Computed values

## MoW4N5 in Amm2, orthorhombic
PBEsol results
ΔH_f: -0.33 eV per atom

## Ga2In4P3As3 in Cm, monoclinic
PBE results
ΔH_f: -0.25 eV per atom

## MoTaTe4, isolated sheet
PBEsol results
ΔH_f: -0.28 eV per atom

## Sn3Cu2AuNi6 in P-3m1, trigonal
PBEsol results
ΔH_f: -0.15 eV per atom

## ZrHf4C5 in R-3m, rhombohedral
SevenNet-0 (machine-learned potential) results
ΔH_f: -0.97 eV per atom

## CuCs3O in P63/mmc, hexagonal
r²SCAN results
remark: doubtful: it includes the strain energy of another functional's geometry
ΔH_f: -0.51 eV per atom

## NbTa2HfC4 in Cmmm, orthorhombic
BLYP results
remark: doubtful: it includes the strain energy of another functional's geometry
ΔH_f: -0.81 eV per atom

## Ni2Co2ZrHfSi4 in C2/m, monoclinic
SevenNet-l3i5 (machine-learned potential) results
ΔH_f: -0.80 eV per atom

## Zr2N2ClBr in R3m
LDA results
ΔH_f: -2.32 eV per atom

## CdZnTe2 in R3m
PW91 results
ΔH_f: -0.37 eV per atom

## LaCo2Ge2 in I4/mmm
MACE-MPA-0 (machine-learned potential) results
ΔH_f: -0.60 eV per atom

## NbTa2Sb in Ama2, orthorhombic
WC results
remark: doubtful: it includes the strain energy of another functional's geometry
ΔH_f: -0.19 eV per atom

## CrAuS2 in R-3m, rhombohedral
PET-OMat-S (machine-learned potential) results
ΔH_f: -0.53 eV per atom

## C40 CrSi2 in P6222
PBEsol results
ΔH_f: -0.47 eV per atom
lab value: formation enthalpy -100.4 kJ/mol (C40, 298 K)

## LaOF in F-43m
PBE results
ΔH_f: -3.83 eV per atom
lab value: LaOF (R-3m): formation enthalpy -1211 kJ/mol (powder, 298 K, oxide melt drop solution calorimetry)

## Mo4S5SeTe2 in Cm, monoclinic, isolated sheet, 1 layer
MACE-MPA-0+D3(BJ) (machine-learned potential) results
ΔH_f: -0.64 eV per atom

## potassium acid fluoride in I4/mcm, tetragonal
SevenNet-0 (machine-learned potential) results
ΔH_f: -2.29 eV per atom
lab value: formation enthalpy -927.7 kJ/mol (298.15 K)

## Sn8AuPd in C222, orthorhombic
r²SCAN results
ΔH_f: -0.06 eV per atom

## Mg3ZnSi4O12 in C2
PBE+D3(BJ) results
remark: doubtful: it includes the strain energy of another functional's geometry
ΔH_f: -2.53 eV per atom

## WTaS4 in Pmma, orthorhombic, isolated sheet, 1 layer
PET-OMAD-S (machine-learned potential) results
remark: doubtful: it includes the strain energy of another functional's geometry
ΔH_f: -1.01 eV per atom

## Ga2In3P5 in Imm2, orthorhombic
PET-MAD-S 1.6 (machine-learned potential) results
ΔH_f: -0.41 eV per atom

## Cs2Ag4Cl4IBr in Pm
PET-OMat-S+D3(BJ) (machine-learned potential) results
ΔH_f: -1.09 eV per atom

## VTi2ZrHfN5 in Imm2, orthorhombic
vdW-DF-cx results
remark: doubtful: it includes the strain energy of another functional's geometry
ΔH_f: -1.78 eV per atom

## MgCdTe2 in I-42d, tetragonal
PBE results
ΔH_f: -0.67 eV per atom

## InNiZr2Zn in Cmmm, orthorhombic
SevenNet-l3i5 (machine-learned potential) results
ΔH_f: -0.39 eV per atom

## Zn2CdS2Se in P3m1, trigonal
PBEsol results
ΔH_f: -0.66 eV per atom

## Sn2SSe3 in Cm
LDA results
remark: doubtful: it includes the strain energy of another functional's geometry
ΔH_f: -0.37 eV per atom

## LaThZn in Ima2
PET-MAD-S 1.6 (machine-learned potential) results
remark: doubtful: it relaxed to a cell whose proportions differ from the given one's by over 8%
ΔH_f: -0.20 eV per atom

## Ni3PtCo2Fe6 in Amm2, orthorhombic
LDA results
remark: doubtful: it includes the strain energy of another functional's geometry
ΔH_f: -0.01 eV per atom

## Fe2PCl in P4mm, tetragonal, isolated sheet, 1 layer
PET-OMat-S (machine-learned potential) results
remark: doubtful: it includes the strain energy of another functional's geometry
ΔH_f: -0.18 eV per atom

## ZnCdMgO3 in Cm, monoclinic
BLYP results
remark: doubtful: it includes the strain energy of another functional's geometry
ΔH_f: -1.96 eV per atom

## Hf3SeS5, isolated sheet
PET-MAD-S 1.6 (machine-learned potential) results
ΔH_f: -1.77 eV per atom